Simulation summary

formula	symmetry	case	functional	remark	result	experimental value
CoFeAs₂(010) surface	Pmn2₁	15.6 Å slab	PW91	doubtful: it includes the strain energy of another functional's geometry	surface energy 2.05 J/m2	-
PtZrSe₂Te₂	-	two-dimensional structure	r²SCAN	doubtful: the average over energy may be far from the value at the Fermi level itself, and can even change the other way	density of states within about 0.4 eV of the Fermi level 0.135 states/eV per atom	-
Zn₈Se₂Te₃S₃	Pm	-	GGA-PBE	-	formation energy -0.62 eV/atom	-
L12 Zn₃Ti(111) surface	Pm3̄m	13.4 Å slab	optB86b-vdW	doubtful: it includes the strain energy of another functional's geometry	surface energy 1.66 J/m2	-
Ga₂AlInS₆	Cm	-	GGA-PBEsol	-	formation energy -0.74 eV/atom	-
Sb2Se3	Pnma	sheet, 1 layer	PBE+D3(BJ)	doubtful	hole mass (harmonic mean over directions) 0.542 m_e	-
α-TiNBr	Pmmn	neutral missing Ti atom, 24-atom cell, chemical potentials of the pure elements	vdW-DF-cx	doubtful: it includes the strain energy of another functional's geometry	formation energy 10.80 eV	-
scheelite-type ReNaO₄	-	-	HSE06@PBE	-	calculated band gap 5.18 eV	-
PtPdGe2	Pmc21	(010) surface, 18.4 Å film	GGA-PBEsol	-	work function 4.77 eV	-
AlMnGe	-	(001)-oriented film, thickness ≈ 12 Å, Mg substituted for the outermost Al	GGA-PBEsol	-	magnetic moment 0.61 μB/atom	-
MoNb₂TiSi₈	C222	Ge dopant on a Si site (next to 1 Mo, 3 Nb, 9 Si and 1 Ti), sublattice concentration 1/16	rev-vdW-DF2	doubtful: it includes the strain energy of another functional's geometry	substitution energy 0.52 eV	-
Ga2Al2Sb3As	Cm	-	GGA-PBE	doubtful: the gap is so narrow that the bands may be inverted	electron effective mass 0.04 m_e	-
ordered W₀.₅Mo₀.₅Se₂	Pmmn	neutral missing W atom, simulation box of 24 atoms	rev-vdW-DF2	-	calculated widest gap near the Fermi level 0.218 eV; calculated gap between filled and empty levels 0.000 eV	W0.5Mo0.5Se2 (monolayer, P63/mmc): optical gap 1.57 eV (monolayer, 300 K, photoluminescence)
zinc-blende Si₀.₅Ge₀.₅(110) surface	F4̄3m	film thickness: 9.8 Å, termination: H	HSE06@PBE	-	electron affinity 3.16 eV	-
Si6C3SnGe2	Cm	(010) surface, 16.2 Å film	r²SCAN+SOC	-	density of states within about 0.2 eV of the Fermi level 0.175 states/eV per atom	-
Fe₂P₂S₃Se₃	Cm	two-dimensional structure, number of layers: 1	rVV10	-	formation energy -0.12 eV/atom	-
ordered Zr₀.₂₅Ti₀.₇₅N	Pm3̄m	Pb dopant on a Zr site, sublattice concentration 1/4	GGA-PBEsol	-	substitution energy 8.85 eV	-
Zn₃Cd₂MgO₆	Cm	-	r²SCAN+D3(BJ)-ATM	-	electron effective mass 0.18 m_e	-
Zn₂SiO₄ phase II	-	neutral H interstitial, simulation box of 28 atoms	r²SCAN	-	calculated widest gap near the Fermi level 3.273 eV; calculated gap between filled and empty levels 0.000 eV	undoped Zn2SiO4 (willemite, R-3): band gap 5.4 eV
InAl₂NP₂	Pm	-	GGA-PBEsol	doubtful: the gap is so narrow that the bands may be crossed or inverted	calculated band gap 0.12 eV	-
Al₂GaPAs₂	P3m1	neutral missing Ga atom, 24-atom cell, chemical potentials of the pure elements	GGA-PBE	-	formation energy 3.33 eV	-
ordered InAs₀.₅P₀.₅	P4̄m2	-	GFN1-xTB (tight binding)	-	volume 27.3 Å³/atom	-
ordered InTe₀.₅S₀.₅	Pmn2₁	-	GGA-PBE	-	calculated band gap 0.33 eV	-
Sn2S3Se	Cm	sheet, 1 layer	GLLB-SC	-	electron effective mass 0.38 m_e	-